Calculations on chalcopyrite silver aluminum disulfide with r2SCAN+D4 yield an average volume per atom of 21 A^3/atom. When it is measured, the volume is 20.80 Å³/atom (diffraction).

With PBEsol, we obtain for NiPS3 in C2/m (remark: in its own antiferromagnetic order) a net magnetization of 0.0 μB/atom.